DFT results

Rh6MnTa [P4/mmm]; PBEsol+SOC; density of electronic states g(E) within roughly 0.2 eV on either side of the Fermi level 0.944 states/eV per atom; maximum local spin moment 3.122 μ_B; maximum absolute local orbital moment 0.043 μ_B
C4H3BrN2 [P2_1/c], under 1 GPa pressure; r2SCAN+D4; atomic volume 11 A^3/atom [experimental value: C4H3BrN2 (P21/c) at ambient pressure: volume = 12.61 Å³/atom (193 K, diffraction)]
GaRuCl6 [R-3], +1.5% isotropic strain within the (0001) plane; PBEsol+DMFT; largest lasting magnetic moment of any d shell in the paramagnetic regime 0.905 μ_B; maximum equal-time d-shell moment 1.467 μ_B
MnPtNiIn [F-43m], at 4 GPa; r²SCAN; net magnetic moment μ 1.1 μB/atom
PdPtCo2 [P4/mmm], [001] axis strained uniaxially by +0.5%; GGA-PBEsol; mean lateral strain ε_lat -0.160 %
NiRuCoSi6 [P3m1]; GGA-PBEsol; atomic volume 13 A^3/atom
MoAs2 [C2/m], +2.4% biaxial strain in the (001) plane; r²SCAN; calculated band gap 0.0 eV [experimental value: unstrained MoAs2 (C2/m): band gap = 0 eV (a metal, no gap)]
In2ZnPt2 [P-3m1], under 8 GPa pressure; HSE; bulk modulus B 170 GPa
Cd2Zn4NiMn [P4/mmm]; GGA-PBEsol; optical reflectance for 589 nm light 59.50 %; real part of the complex refractive index at 589 nm 2.938; imaginary part of the refractive index at 589 nm 3.676; real part of the complex refractive index at 193 nm 0.668; imaginary part of the refractive index at 193 nm 2.029
W7Ta [C2/m], [100] axis strained uniaxially by +1.6%; GGA-PBEsol; atomic volume 16 A^3/atom
VGaO4 [P2/c], same cell size and shape as GaTaO4; PBEsol+DMFT; largest lasting magnetic moment of any d shell in the paramagnetic regime 0.051 μ_B; maximum equal-time d-shell moment 1.453 μ_B
Hg3Ti9CN2 [P-3m1]; optPBE-vdW (remark: doubtful: it includes the strain energy of another functional's geometry); formation energy per atom -0.8 eV/atom
Mn2Pd3Fe3 [Pmmm]; PBEsol+DMFT (remark: not the ground state); largest lasting magnetic moment of any d shell in the paramagnetic regime 3.689 μ_B; maximum equal-time d-shell moment 3.821 μ_B
ZnRb2GeSe4 [P4/nbm]; HSE; unit-cell edge length a 8.360 Å; c-axis lattice parameter 6.667 Å; mass density 4.453 g/cm^3; average nearest-neighbor distance 2.638 Å
MgHf2N [R3m]; MGGAC; density of electronic states g(E) within roughly 0.2 eV on either side of the Fermi level 0.462 states/eV per atom; average Fermi velocity 3.930 10⁵ m/s
Rb2Sn2SbBi [P3m1]; TPSSh (remark: doubtful: the step to a band edge, which was taken from another method's bands, may not hold here); calculated direct band gap 0.561 eV